DFT results

tetragonal Zr-Ru-Ni compound Zr4RuNi [P4/mmm] by DFT (PBEsol) => mean atomic volume 18 Å^3/atom
cubic Mo-Hg compound Mo3Hg [Pm-3n] by PET-OMat-S (machine-learned potential) => mean atomic volume 17 Å^3/atom
Ca2Hf7O16 [R-3] by DFT (PBEsol) => mean atomic volume 12 Å^3/atom [measured: volume 12.21 Å³/atom (diffraction)]
rhombohedral NiGeO3 [R-3], R-3 chemical order, 62% hetero-pairs by r2SCAN meta-GGA (remark: not the ground state) => mean atomic volume 10 Å^3/atom
orthorhombic LaMn2Si2N [Cmmm], +1% strain applied along the [100] axis by DFT (PBEsol) => mean atomic volume 14 Å^3/atom
K2NiF4-type Rb2ZnF4 [I4/mmm] by PET-MAD-S 1.6 (machine-learned potential) => mean atomic volume 17 Å^3/atom
tetragonal ErIrSi3 (erbium iridium silicide) [I4mm] by r2SCAN meta-GGA => mean atomic volume 17 Å^3/atom
Cu [Im-3m], at 2 GPa by TM => mean atomic volume 11 Å^3/atom [measured: Cu (Fm-3m) at ambient pressure: volume 11.50 Å³/atom (diffraction)]
hexagonal Mo2Ga2C (molybdenum gallium carbide) [P63/mmc] by r2SCAN meta-GGA => mean atomic volume 14 Å^3/atom
orthorhombic In4N2PAs [Pmm2], pressurized to 4.5 GPa by r2SCAN meta-GGA => mean atomic volume 20 Å^3/atom
D022 VAl3 by DFT (PBEsol) => mean atomic volume 14 Å^3/atom
triclinic Pb2Cd2SnSe5 (lead cadmium tin selenide) [P1] by DFT (PBEsol) => mean atomic volume 26 Å^3/atom
monoclinic Ca2Sc3Se6 (calcium scandium selenide) [C2/m] by DFT (PBEsol) => mean atomic volume 23 Å^3/atom
chalcopyrite MgSiP2 [I-42d] by HSE06 hybrid DFT => mean atomic volume 21 Å^3/atom [measured: volume 20.65 Å³/atom (diffraction)]
cubic YGaF6 (yttrium gallium fluoride) [Fm-3m] by LAK => mean atomic volume 17 Å^3/atom
cubic Y-Re-Ni compound YReNi4 [F-43m] by DFT (PBEsol) => mean atomic volume 13 Å^3/atom
tetragonal Sr2Pd3ZnGe4 (strontium palladium zinc germanide) [P-4m2] by HSE12 => mean atomic volume 20 Å^3/atom
Ba3FeTa2O9 [P-3m1], -1.5% biaxial strain in the (0001) plane by r2SCAN+rVV10 => mean atomic volume 13 Å^3/atom
rhombohedral TaMoS2Se2 [R3m] by r2SCAN+D3(BJ) => mean atomic volume 20 Å^3/atom
Pb4Se3Te [Cmmm] by DFT (PBEsol) => mean atomic volume 30 Å^3/atom
hexagonal Nb-Co compound NbCo2 [P63/mmc], (0001) plane strained biaxially by +0.8% by DFT (PBEsol) => mean atomic volume 12 Å^3/atom [measured: unstrained NbCo2 (Fd-3m): volume 12.95 Å³/atom (diffraction)]
Mg2Ge2P3As [Pm], -1% uniaxial strain along [001] by r2SCAN0 => mean atomic volume 22 Å^3/atom
orthorhombic BiInO3 (bismuth indium oxide) [Pcca] by MS1 => mean atomic volume 16 Å^3/atom [measured: BiInO3 (Pna21): volume 13.99 Å³/atom (diffraction)]
monoclinic C6H4Br2O2Se [Pc], pressurized to 2 GPa by r2SCAN+D3(BJ)-ATM => mean atomic volume 12 Å^3/atom [measured: C6H4Br2O2Se (Pc) at ambient pressure: volume 13.96 Å³/atom (120 K, diffraction)]
Rh4Fe [R-3m] by DFT (PBEsol) => mean atomic volume 13 Å^3/atom
orthorhombic Cd4Zn4Se7Te [Pmm2] by Stillinger-Weber (force field) => mean atomic volume 26 Å^3/atom
rhombohedral Ga2Al2BAs5 [R3m], -3.6% strain applied along the [0001] axis by GFN1-xTB (tight binding) => mean atomic volume 21 Å^3/atom
MnCoNi14 [Amm2] by r2SCAN meta-GGA => mean atomic volume 11 Å^3/atom
La3CuHfS7 [P63] by r2SCAN meta-GGA (remark: doubtful: it relaxed to a cell whose proportions differ from the given one's by over 8%) => mean atomic volume 24 Å^3/atom
C16H4F6P2O2 [P-1] by r2SCAN+D3(BJ) => mean atomic volume 12 Å^3/atom
orthorhombic Mo-Pt compound MoPt2 [Immm], pressurized to 12 GPa by HSE12s => mean atomic volume 14 Å^3/atom [measured: MoPt2 (Immm) at ambient pressure: volume 14.77 Å³/atom (diffraction)]
rhombohedral W-Pt-Ni-Al compound WPtNi2Al4 [R3m], +0.75% strain applied along the [11-20] axis by EAM (force field) => mean atomic volume 15 Å^3/atom